First-principles data

Compound  Space group  Case  Functional  Remark  Result  experiment
ZrInAl₂  I4̄m2  -  HSE06  -  bulk modulus 101 GPa  -
Ti₆Al₃C₂N  Cm  +2.4% biaxial strain in the (010) plane, other dimensions held  MACE-MPA-0 (machine-learned potential)  -  energy relative to the unstrained cell 15.45 meV/atom; mean in-plane stress, positive in tension 7.101 GPa  -
V₆WGe  Pm3̄  -  PET-OMat-S (machine-learned potential)  -  energy of formation -0.1 eV/atom  -
ordered InAs₀.₄Sb₀.₆  R3m  -0.75% biaxial strain in the (11-20) plane  PBEsol  without LO-TO splitting  top optical phonon 208 cm-1  -
KLi₂F₃  Immm  -  DD-RSH-CAM  -  calculated band gap 13.9 eV  -
Sr₂CaPbTe₄  P2/m  +1.5% uniaxial strain along [001], other dimensions held  evGW0@r²SCAN  -  calculated band gap 3.0 eV  -
beta-InSe  P6₃/mmc  +0.5% uniaxial strain along [11-20]  LDA  without LO-TO splitting  top optical phonon 231 cm-1  unstrained InSe (P63/mmc): highest zone-centre phonon = 227 cm⁻¹ (micro-Raman at room temperature)
Ba₂BiNbO₆  C2/m  -  PBEsol  -  lowest optical phonon at the zone centre (negative if imaginary) 61.34 cm⁻¹; mean electronic relative permittivity 6.061; long-wavelength refractive index (mean over directions) 2.462  -
Y₂AuGe  Amm2  -  PET-OMat-S (machine-learned potential)  -  shear modulus (Hill average) 39.41 GPa; Young's modulus (Hill average) 101.3 GPa; Poisson's ratio (Hill average) 0.285; longitudinal speed of sound in a polycrystal 4.113 km/s; transverse speed of sound in a polycrystal 2.255 km/s; elastic Debye temperature 259.6 K  -
Y₃Au₂Ga  P4/mmm  +1.5% uniaxial strain along [100]  rMS-RPBEl  -  volume 23 Å³/atom  -
TiC  P6̄m2  -  PET-OMat-S (machine-learned potential)  -  volume 11 Å³/atom  TiC (Fm-3m): volume = 10.13 Å³/atom (diffraction)
MgCu2O4  Pmna  -  r2SCAN  -  volume 10 Å³/atom  -
Hf3TiPb2  Fmm2  -  HSE06  -  energy of formation 0.0 eV/atom  -
CdAg₂TiS₄  I4̄  -  MACE-MPA-0 (machine-learned potential)  -  volume 24 Å³/atom  -
calcium titanate-type MgAl₂O₄  -  -  SG4  -  volume 9 Å³/atom  MgAl2O4 (Fd-3m): volume = 9.45 Å³/atom (diffraction)
YZr₂Rh₂Pt  I4/mmm  -  PBEsol  -  energy of formation -0.9 eV/atom  -